[MS0] Al3NiRu in P3m1: volume = 14.5 Å^3/atom
[PBEsol+SOC] SnGe in Amm2, -1.5% uniaxial strain along [100]: density of states N(E) averaged over approximately EF ± 0.2 eV = 0.403 states/eV per atom
[PBEsol] zinc blende aluminum antimonide: arithmetic mean of the Voigt and Reuss shear moduli = 29.08 GPa, VRH-averaged elastic modulus E = 74.01 GPa, second-order elastic constant C11 = 81.16 GPa, second-order elastic constant C12 = 40.80 GPa, second-order elastic constant C44 = 37.14 GPa; vs lab value: shear modulus = 31.9 GPa, Young's modulus = 79.4 GPa (zincblende, isotropic polycrystal average), C11 = 89.39 GPa (sphalerite, 300 K, ultrasonic wave propagation), C12 = 44.3 GPa (300 K), C44 = 41.55 GPa (sphalerite, 300 K, ultrasonic wave propagation)
[GLLB-SC] Sc4C3 in I-43d, +1.5% biaxial strain in the (001) plane: calculated E_gap = 1.22 eV